rock-salt NaBr / OFR2 / isotropic shear modulus 14.4 GPa / isotropic Young's modulus 36.2 GPa / ν (polycrystalline) 0.256 / elastic constant C11 53.3 GPa / elastic constant C12 10.4 GPa / elastic constant C13 10.4 GPa; vs expt.: shear modulus = 11.41 GPa (rock salt, 300 K, Hill average of single-crystal constants, ultrasonic pulse), Young's modulus = 29 GPa, Poisson's ratio = 0.264 (NaCl structure, polycrystal, 298 K, Voigt-Reuss-Hill average of single-crystal constants, from single-crystal elastic constants), C11 = 40.37 GPa (single crystal, 298 K), C12 = 9.7 GPa (rock-salt, single crystal, 293 K)
antiferroelectric KCN / B3LYP / isotropic shear modulus 5.36 GPa / isotropic Young's modulus 14.4 GPa / ν (polycrystalline) 0.343
AlB2-type TiB2 [P6/mmm] / vdW-DF-cx / isotropic shear modulus 261 GPa / isotropic Young's modulus 586 GPa / ν (polycrystalline) 0.122 / elastic constant C11 656 GPa / elastic constant C12 69.4 GPa / elastic constant C13 110 GPa; vs expt.: shear modulus = 230 GPa (300 K), Young's modulus = 540 GPa (ceramic, hot pressed), Poisson's ratio = 0.11 (polycrystal), C11 = 654.4 GPa (single crystal, 300 K), C12 = 49 GPa (by resonant ultrasound spectroscopy, on a single crystal), C13 = 98.4 GPa (single crystal, 300 K, rectangular parallelepiped resonance)
CaCu5-type LaNi5 [P6/mmm] / revPBE / isotropic shear modulus 55.9 GPa / isotropic Young's modulus 146 GPa / ν (polycrystalline) 0.307 / elastic constant C11 189 GPa / elastic constant C12 98.8 GPa / elastic constant C13 79.7 GPa; vs expt.: shear modulus = 59.2 GPa (ultrasound), Young's modulus = 162.8 GPa (0 K, resonant ultrasound), Poisson's ratio = 0.31 (ultrasound), C11 = 190 GPa (hexagonal), C12 = 96.9 GPa (hexagonal), C13 = 84.8 GPa (hexagonal)